First-principles data

Formula  Space group  Case  Method  Result  expt.
Cs4TeHI  I4mm  -  DD-PBE0  computed energy gap 3.79 eV  -
Zr₃Y  P6₃/mmc  -  r2SCAN+SOC  V/N 25.4 Å³ per atom  -
SnLaMg  I4/mmm  -  DFT-r2SCAN  B0 53 GPa  -
Ga₂ZnRh₃  P4/mmm  -  DFT-PBEsol  DOS near EF (about ±0.2 eV) 0.217 states/eV per atom; G_Hill 93.21 GPa; Hill-averaged Young's modulus 243.7 GPa; second-order elastic constant C11 319.0 GPa; second-order elastic constant C12 160.6 GPa; second-order elastic constant C13 155.8 GPa  -
ZnSn₂PbSe₂S₂  Cm  -  r2SCAN+rVV10+SOC  enthalpy of formation -0.56 eV per atom  -
Hf₂SSe₂Te  P3m1  uniaxial [112̄0] strain of +1.5%, laterally clamped  r2SCAN+D3(BJ)  lowest zone-center optical phonon frequency (negative if imaginary) 19.43 cm-1  -
iron monoboride  P6̄m2  +1.5% equibiaxial strain in (112̄0)  DFT-r2SCAN  V/N 8.2 Å³ per atom  unstrained FeB (Pnma): volume 8.23 Å³/atom (300 K, diffraction)
Ga₃Co₆Nb₂Ta  Immm  -  HSE03  magnetic moment per atom 0.52 μB per atom  -